First-principles data

compound & space group & case & theory & result & experiment \\
\hline
Sn3STe2 & I4/mmm & on the lattice of Zn3STe2 & LDA & density of states within about 0.2 eV of the Fermi level 0.308 states/eV per atom & - \\
WRuN2 & Pmm2 & - & SCAN & density of states within about 0.2 eV of the Fermi level 0.452 states/eV per atom; mean Fermi velocity 3.313 10⁵ m/s & - \\
RuAl (ruthenium aluminide) & P2_13 & - & PBE & density of states within about 0.2 eV of the Fermi level 0.793 states/eV per atom; shear modulus (Hill average) 77.97 GPa; Young's modulus (Hill average) 205.6 GPa; elastic constant C11 272.5 GPa; elastic constant C12 146.8 GPa; elastic constant C44 90.06 GPa & RuAl (Pm-3m): shear modulus = 106 GPa (polycrystal, experimental column of Table 8), Young's modulus = 271 GPa (polycrystal, experimental column of Table 8) \\
hcp Y & P63/mmc & - & PBEsol & density of states within about 0.2 eV of the Fermi level 1.943 states/eV per atom; mean Fermi velocity 2.651 10⁵ m/s & - \\